Calculated properties

## PbF<sub>4</sub> [#139], two-dimensional (2D) nanosheet, 2 layers thick
LDA results
calculated direct gap E<sub>g</sub>,dir: 2.554 eV

## PdTiSi<sub>2</sub> [#31], (010) surface, film thickness 17.2 Å
PBE+rVV10L results
remark: doubtful: it includes the strain energy of another functional's geometry
surface energy: 1.05 J/m^2

## orthorhombic FeTe<sub>2</sub>
PBEsol results
volume per atom: 20.4 Å³ per atom
measured: volume 21.44 Å³/atom (diffraction)

## cubic sodium hexafluorobismuthate [Fm$\bar{3}$m, no. 225], V$_\text{Bi}^{0}$, supercell of 32 atoms
PBEsol results
largest local magnetic moment (spin contribution): 0.753 μB

## L10 NiCo, (110) surface, film thickness 10.3 Å
LDA results
remark: doubtful
electron spin polarization in an energy window around E<sub>F</sub>: -78.38 %

## orthorhombic WP, (100) surface, film thickness 8.5 Å
PBEsol results
surface energy: 2.53 J/m^2

## Al<sub>5</sub>GaAs<sub>5</sub>P [#25]
PBE results
formation energy: -0.48 eV atom⁻¹

## Cd<sub>4</sub>Hg<sub>4</sub>Se<sub>4</sub>Te<sub>3</sub>S [#44]
PBE results
ρ<sub>calc</sub>: 6.409 g/cc
⟨d<sub>NN</sub>⟩: 2.700 angstrom
a-axis length: 8.987 angstrom
lattice parameter b: 9.007 angstrom
c-axis length: 12.69 angstrom
average nearest-neighbor distance around Te (CN = 4): 2.833 angstrom